[revPBE] PbCsCl2Br perovskite in #123, -3% uniaxial deformation along [100], cell otherwise fixed: harmonic mean of the directional hole effective masses = 0.166 m0
[rVV10] HgSnSeTe in #6, -1.6% equibiaxial strain in (100) (remark: doubtful: the k-mesh, or the interpolation on it, may be too coarse): density of states within about 0.2 eV of the Fermi energy = 0.417 states/eV per atom
[GGA-PBEsol] baddeleyite-type TiO2 in #14, at 4 gigapascals: largest Ti–ligand distance in the first coordination shell = 2.140 Å, relative change in volume ΔV/V_0 = -1.966 %
[PBEsol+U] NiWO4 in P2/c, +1.5% uniaxial strain along [001]: largest atomic spin magnetic moment = 1.791 μ_B [experimental value: NiWO4 (P2/c): ordered moment 2.25 μB (for Ni, by neutron diffraction, on a single crystal)]
[PBE+D3(BJ)] Cd7S3Se2Te2 in Imm2, +0.5% biaxial strain in the (010) plane: harmonic mean of the directional hole effective masses = 0.399 m0
[r²SCAN] zinc-blende AlSb, keeping the GaSb lattice: G_VRH = 32.62 GPa, Young's modulus E in the Hill approximation = 83.26 GPa, C11 = 91.99 GPa, C12 = 47.03 GPa, C44 = 41.87 GPa [experimental value: unstrained AlSb (F-43m): C12 44.3 GPa (300 K); unstrained AlSb (sphalerite, F-43m): C11 89.39 GPa (300 K, ultrasonic wave propagation), C44 41.55 GPa (300 K, ultrasonic wave propagation); unstrained AlSb (zincblende, F-43m): shear modulus 31.1 GPa (isotropic polycrystal average), Young's modulus 79.4 GPa (isotropic polycrystal average)]
[GGA-PBEsol] Ni2In2SnSb in P-4m2: atomic volume = 19.6 Å3/atom
[GGA-PBEsol] Cd2SO in P4/mmm, +0.5% biaxial strain in the (110) plane: density of states within about 0.2 eV of the Fermi energy = 0.014 states/eV per atom, E(ε) − E(0) = 0.441 meV per atom, average in-plane stress (tensile positive) = 0.856 GPa
[GGA-PBEsol] PtNiS2 in #164: density of states within about 0.2 eV of the Fermi energy = 0.558 states/eV per atom, mean Fermi speed = 3.459 10⁵ m/s
[HSE] Bi3InSe3Te3, sheet: calculated E_g (direct) = 1.569 eV
[HSE] Sn2CdSSe2 in #156, keeping the PbSn2SSe2 lattice: calculated energy band gap = 0.53 eV
[GGA-PBEsol] L11 CuNi, under uniaxial strain of -0.8% in the [1-100] direction: mean Fermi speed = 3.505 10⁵ m/s, E(ε) − E(0) = 0.567 meV per atom, longitudinal stress in uniaxial tension (+) or compression (−) = -2.233 GPa
[LDA (VWN)] GaInPAs in #160, under uniaxial strain of -0.75% in the [0001] direction: calculated energy band gap = 0.00 eV
[DFT-LDA] AlRu in #166: E_f = -0.33 eV/atom [experimental value: AlRu (Pm-3m): formation enthalpy -120 kJ/mol]
[PET-OMat-S (machine-learned potential)] Ni6FePt in #225, +1.5% equibiaxial strain in (001): atomic volume = 11.8 Å3/atom
[revTPSS] NbZrHf2O8 in #25 (remark: doubtful): density of states within about 0.4 eV of the Fermi energy = 0.253 states/eV per atom
[GGA-PBEsol] Ti3WC4 in #166, +0.8% equibiaxial strain in (10-10): unit cell dimension c = 30.16 Å, mass density = 7.723 g/cm³, mean NN distance = 2.148 Å, minimum first-shell coordination distance d_min of W = 2.157 Å, largest W–ligand distance in the first coordination shell = 2.166 Å, (10-10) out-of-plane strain = -0.443 %
[GGA-PBE] WPI, sheet: lowest optical phonon frequency at Γ (imaginary shown as negative) = 68.59 1/cm
[r²SCAN+D3(BJ)] H2O in #102, under uniaxial strain of +3.6% in the [001] direction: CBM effective mass = 0.45 m0
[GGA-PBEsol] L10 PtNi in #123, ferromagnetic order: E_f = -0.09 eV/atom [experimental value: Pt0.5Ni0.5 (alloy, Fm-3m): formation enthalpy -9.264 kJ/mol (298 K, solid solution, from solid Pt and Ni)]
[GGA-PBEsol] Zn2CdO3 in #8: E_f = -1.29 eV/atom
[PET-OMat-S (machine-learned potential)] TiTaVC3 in #156: lowest optical phonon frequency at Γ (imaginary shown as negative) = 134.5 1/cm
[GGA-PBEsol] NiCo3GeSi3 in #146: E_f = -0.57 eV/atom
[PBE+U] VMn3TlO6 in #8: lattice parameter a = 5.964 Å, lattice constant b = 3.509 Å, unit cell dimension c = 14.60 Å, lattice parameter β (conventional cell) = 97.30 °